Computed values

At the DFT (PBEsol) level, Pt2CoSc3 (P4/mmm, No. 123) shows a ρ_calc of 9.828 g/cm³, an average nearest-neighbor distance of 2.754 Å, a lattice constant a of 3.176 Å, a c-axis length of 9.784 Å and an average nearest-neighbor distance at the 14-coordinate Pt site of 2.983 Å.

According to HSE06 hybrid DFT, TiSnO4 (I-4m2) has a ρ_calc of 5.101 g/cm³, an average nearest-neighbor distance of 1.978 Å, a mean interatomic distance between titanium and its 6 nearest neighbouring atoms of 1.973 Å and a mean interatomic distance between tin and its 6 nearest neighbouring atoms of 2.038 Å.

Experiment gives LaVO4 (I41/amd) a = 7.457, c = 6.548 Å (powder). According to DFT (PBEsol), tetragonal lanthanum vanadate has a ρ_calc of 4.705 g/cm³, an average nearest-neighbor distance of 1.837 Å, a lattice constant a of 7.429 Å, a c-axis length of 6.493 Å and a mean interatomic distance between lanthanum and its 8 nearest neighbouring atoms of 2.489 Å.

At the r2SCAN meta-GGA level, WBaF6 (P312, No. 149) shows a ρ_calc of 4.686 g/cm³, an average nearest-neighbor distance of 2.047 Å, a lattice constant a of 5.654 Å, a c-axis length of 5.571 Å and an average nearest-neighbor distance at the 6-coordinate Ba site of 2.603 Å.

Experiment gives BeS (cubic, F-43m) a density of 2.36 g/cm³ (298 K). According to HSE06 hybrid DFT, beryllium sulfide (BeS) (P42/mnm, No. 136) has a ρ_calc of 2.278 g/cm³, an average nearest-neighbor distance of 2.082 Å, a lattice constant a of 5.894 Å, a c-axis length of 3.448 Å and a mean interatomic distance between sulfur and its 4 nearest neighbouring atoms of 2.104 Å.

At the r2SCAN meta-GGA level, CdMg2TeSe2 (Cc, No. 9) shows a ρ_calc of 4.211 g/cm³, an average nearest-neighbor distance of 2.622 Å, a lattice constant a of 7.539 Å, a cell parameter along the b axis of 13.11 Å, a c-axis length of 7.557 Å and a β (conventional cell) of 109.4 deg.

At the r2SCAN meta-GGA level, AlRu2Hf (R-3m, No. 166) shows a ρ_calc of 11.20 g/cm³, an average nearest-neighbor distance of 2.697 Å, a lattice constant a of 4.406 Å, a c-axis length of 10.79 Å and an average nearest-neighbor distance at the 8-coordinate Hf site of 2.698 Å.

According to r2SCAN meta-GGA, Al3Pt4W (P4/mmm, No. 123) has a ρ_calc of 14.90 g/cm³, an average nearest-neighbor distance of 2.678 Å, a lattice constant a of 2.804 Å, a c-axis length of 14.81 Å and an average nearest-neighbor distance at the 12-coordinate Pt site of 2.744 Å.

At the r2SCAN meta-GGA level, C2V3Mo (P-3m1, No. 164) shows a ρ_calc of 6.740 g/cm³, an average nearest-neighbor distance of 2.036 Å, a lattice constant a of 5.854 Å, a c-axis length of 4.530 Å, a mean interatomic distance between vanadium and its 3 nearest neighbouring atoms of 2.032 Å and a mean interatomic distance between molybdenum and its 3 nearest neighbouring atoms of 2.071 Å.

At the r2SCAN meta-GGA level, Pt5Hf (Cmmm, No. 65) shows a ρ_calc of 20.12 g/cm³, an average nearest-neighbor distance of 2.781 Å, a lattice constant a of 3.950 Å, a cell parameter along the b axis of 12.02 Å, a c-axis length of 4.013 Å and an average nearest-neighbor distance at the 12-coordinate Hf site of 2.808 Å.

At the HSE06+D3 level, ScBrI2 (C2/m, No. 12) shows a ρ_calc of 4.308 g/cm³, an average nearest-neighbor distance of 2.766 Å, a lattice constant a of 13.45 Å, a cell parameter along the b axis of 5.743 Å, a c-axis length of 7.989 Å and a β (conventional cell) of 108.9 deg.

According to r2SCAN meta-GGA, InSeF (P63mc, No. 186) has a ρ_calc of 6.202 g/cm³, an average nearest-neighbor distance of 2.513 Å, a lattice constant a of 4.052 Å, a c-axis length of 8.012 Å and an average nearest-neighbor distance at the 3-coordinate In site of 2.427 Å.

In the lab, Hg2GeO4 (Fddd) shows a = 6.603, b = 10.596, c = 11.485 Å (on the paper's own axes). According to r2SCAN meta-GGA, Hg2GeO4 (Fddd) has a ρ_calc of 8.602 g/cm³, an average nearest-neighbor distance of 1.846 Å, a lattice constant a of 6.687 Å, a cell parameter along the b axis of 10.81 Å, a c-axis length of 11.49 Å and an average nearest-neighbor distance at the 6-coordinate Hg site of 2.497 Å.

According to r2SCAN meta-GGA, AgNa2LiI4 (I-42m, No. 121) has a ρ_calc of 3.563 g/cm³, an average nearest-neighbor distance of 2.867 Å, a lattice constant a of 6.702 Å, a c-axis length of 13.87 Å, a mean interatomic distance between silver and its 4 nearest neighbouring atoms of 2.872 Å and a mean interatomic distance between sodium and its 4 nearest neighbouring atoms of 3.047 Å.

At the r²SCAN+rVV10 level, NiPtGeO6 (Cm) shows a ρ_calc of 7.247 g/cm³, an average nearest-neighbor distance of 1.902 Å, a lattice constant a of 11.99 Å, a cell parameter along the b axis of 2.916 Å, a c-axis length of 5.595 Å and a β (conventional cell) of 98.35 deg.

According to r2SCAN meta-GGA, TaTiGe (I4/mmm, No. 139) has a ρ_calc of 9.803 g/cm³, an average nearest-neighbor distance of 2.635 Å, a lattice constant a of 3.794 Å, a c-axis length of 14.19 Å and an average nearest-neighbor distance at the 8-coordinate Ta site of 2.729 Å.